orthorhombic SiSe2 by rev-vdW-DF2 => average volume per atom 27.8 A^3/atom [experiment: volume = 28.28 Å³/atom (diffraction)]
YMoO3 (010) (Pnma, no. 62) by r2SCAN+U (remark: may be polar) => γ_surf 1.90 J/m^2
Sc6FeAs2 (P-62m) by r²SCAN => ΔHf -0.74 eV/atom
Sc2ZnAl3Ge4 (Pm, no. 6) by r²SCAN => bulk modulus B0 84 GPa
LaZnB5O10 (P21/c) by r²SCAN => average volume per atom 9.4 A^3/atom [experiment: volume = 9.43 Å³/atom (295 K, diffraction)]
ThFe2SiC (Cmcm, no. 63) by GGA-PBEsol => average volume per atom 13.7 A^3/atom
ScZr2Sn (041) (Cmcm, no. 63) by r²SCAN => work function 3.88 eV
CuCdAlTe3 (100) (Cm, no. 8) by r²SCAN (remark: may be polar) => γ_surf 0.37 J/m^2
Hf6IrN4 (Cmcm) by r²SCAN => ΔHf -1.64 eV/atom
Ga4SnSb2Te (I-42m) by HSE => calculated direct gap Eg^dir 0.79 eV
YRh5 (P6/mmm), (10-12) surface by r²SCAN => γ_surf 2.09 J/m^2
Fe3Ni4Ga (I4/mmm, no. 139) by r²SCAN => shear modulus G 80 GPa, modulus of elasticity 210 GPa
YMg2Pt (130) (Cmcm, no. 63) by r²SCAN => γ_surf 1.06 J/m^2
Zr6ZnGa (Pm-3, no. 200) by r²SCAN (remark: +2.78 eV on another face) => r2SCAN adsorption energy of H relative to that of O 2.55 eV
La2TiPd9 (112) (P4/mmm, no. 123) by r²SCAN => γ_surf 1.41 J/m^2
Ag2CdGeTe3Se (P1) by r²SCAN => average volume per atom 30.8 A^3/atom
MgSb2Te4 (R-3m) by HSE06+D3 => calculated bandgap 0.48 eV
AlGePo (0001) (P-3m1, no. 164) by r2SCAN+rVV10 => electron affinity at the semilocal level 3.82 eV, semi-local DFT ionization potential (IP) 4.35 eV
Hf2ZrC3 (P-3m1, no. 164) by r²SCAN => ΔHf -1.06 eV/atom
Cs5AsS4Cl2 (Amm2) by DD-r2SCANH with spin-orbit coupling => excess of the smallest direct bandgap over the fundamental bandgap at the DD-r2SCANH level 0.03 eV
CuRu2O6 (P321, no. 150) by r²SCAN (remark: the magnetic order is undecided) => maximum local magnetic moment 0.98 μB, saturation magnetic polarisation Js 0.14 T, absolute spin polarisation at the Fermi level 48 %
MgC20N2F28 (P-1) by a fit to the RPA's screening (on r2SCAN's bands) => range-separation parameter 1.39 Å⁻¹
cubic Ti2C (100) by r²SCAN => work function 3.80 eV
BaAg2GeS4 (I-42m) by r2SCAN+rVV10 => calculated density 4.95 g/cm3, formation energy with respect to competing phases -31 meV per atom, atomisation energy per atom 4.05 eV/atom [experiment: density = 4.898 g/cm³ (tetragonal, calculated from X-ray cell)]
TiCu3Zn (Pnma, no. 62) by r²SCAN => ΔHf -0.12 eV/atom
orthorhombic-II HfO2, Hf-site Ti (TiHf) by the study of a defect in HSE06 (with r2SCAN's lattice and size correction) => donor ionisation energy EC − ED calculated with HSE06 4.01 eV, acceptor transition level of the defect above the valence band maximum (HSE06) 3.24 eV, deepest defect transition level measured from the nearer of the VBM and CBM (HSE06) 1.76 eV
Mg2CdO3 (P-3m1, no. 164), ion: Cd, by: vacancy, directions: 1 by r2SCAN (on a learned potential's structures, which DFT didn't relax again where its forces were small, with any size correction from that potential's own relaxations) => diffusion barrier of cadmium vacancies along the easiest route 0.97 eV
NbTe2 (P63/mmc, no. 194) by r2SCAN+D4 => calculated density 6.82 g/cm3, formation energy with respect to competing phases -52 meV per atom, electronic density of states at the Fermi level N(EF) 0.29 per eV per atom [experiment: NbTe2 (hexagonal): density = 7.62 g/cm³]
ErNi6Ge4 (P-6m2, no. 187) by r²SCAN => ΔHf -0.47 eV/atom
tetragonal TlInTe2 (110) (I4/mcm, no. 140) by the study of adsorption in HSE06+D4 (starting from r2SCAN+rVV10's structures) => adsorption energy E_ads of CO calculated using HSE06 with the D4 dispersion correction -0.25 eV
YTeF (110) (Cmcm, no. 63) by r²SCAN => γ_surf 0.45 J/m^2
Mg2VO3 (P-3m1, no. 164) by HSE06 (on a learned potential's structures, which DFT didn't relax again where its forces were small, with any size correction from that potential's own relaxations, and in HSE06's lattice) => HSE06-calculated migration energy Em of Cu_i along the easiest route 0.187 eV